SrTiGeO5 (space group Cc) by G0W0 with spin-orbit coupling => calculated bandgap energy 5.10 eV
KNbO3 (space group Amm2) by HSE06 => calculated bandgap energy 3.42 eV
ordered CaMg1.5Zn0.5 (space group P6_3/mmc) by r²SCAN => calculated bandgap energy 0.00 eV
CdSnP2 chalcopyrite by HSE06 => calculated bandgap energy 1.15 eV [observed: band gap 1.14 eV]
Li11BiO7 (space group C2/c) by r²SCAN => calculated bandgap energy 1.83 eV
Y5Os4Si14 (space group P2_1/c) by r²SCAN => calculated bandgap energy 0.00 eV
Zn2Ge2As3P (space group Fmm2) by r2SCAN+D4 => calculated bandgap energy 0.00 eV
Ba2Ge (space group Pnma) by HSE06 => calculated bandgap energy 0.32 eV
Ba2Mg2SnN4 (space group Ibam) by r²SCAN => calculated bandgap energy 2.11 eV
Cd2Nb2O7 (space group Fd-3m) by HSE06 => calculated bandgap energy 3.55 eV
PbLaLuS4 (space group Pnma) by DD-r2SCANH with spin-orbit coupling => calculated bandgap energy 2.91 eV
Ta2MoH2 (space group C2/m) by r²SCAN => calculated bandgap energy 0.00 eV
Sr2AlSbO6 (space group P4/mmm) by HSE06 => calculated bandgap energy 3.56 eV
Li2LuSbS4 (space group C2) by HSE06 => calculated bandgap energy 1.24 eV
ThRu4Sb12 (space group Im-3) by r²SCAN => calculated bandgap energy 0.43 eV
Hg3As4O12 (space group P-31m) by G0W0 with spin-orbit coupling => calculated bandgap energy 3.13 eV
LaBiO4 (space group C2/c) by HSE06 => calculated bandgap energy 2.22 eV
ScHBrCl (space group Cmc2_1) by HSE06+D3 => calculated bandgap energy 3.82 eV
NaBrO3 (space group P2_13) by HSE06 => calculated bandgap energy 6.35 eV [observed: optical gap 4.85 eV (single crystal, fundamental absorption, indirect transitions, optical absorption)]
CsBrO3 (space group R3m) by HSE06 => calculated bandgap energy 5.63 eV
V3Ru3Si2 (space group R32) by r2SCAN+rVV10 => calculated bandgap energy 0.00 eV
RbH2IBr2 (space group Cm) by HSE06 => calculated bandgap energy 5.48 eV
rock-salt SrTe (space group Fm-3m) by HSE06 => calculated bandgap energy 2.44 eV [observed: smallest direct gap 3.6 eV (optical spectroscopy)]
NaBF4 (space group I41/a) by r²SCAN => calculated bandgap energy 9.08 eV
Sb(NH2)S (space group Immm) by HSE06+D3 => calculated bandgap energy 0.72 eV
NaTlSe2 (space group I-42d) by r²SCAN => calculated bandgap energy 1.07 eV
NaPH2S4 (space group P2_1) by r2SCAN+rVV10 => calculated bandgap energy 3.28 eV
BiSBr (space group Pmmn) by HSE06+D3 => calculated bandgap energy 2.09 eV [observed: BiSBr (Pnma): optical gap 1.96 eV (optical absorption)]
B8 BaO by an optimally tuned hybrid with spin-orbit coupling => calculated bandgap energy 4.39 eV [observed: BaO (Fm-3m): band gap 3.95 eV]
SrS4O13 (space group C2/c) by HSE06 => calculated bandgap energy 6.96 eV
AlGeF7 (space group Imma) by HSE06 => calculated bandgap energy 8.43 eV
Zr(HPO3)2 (space group P-3m1) by HSE06 => calculated bandgap energy 6.02 eV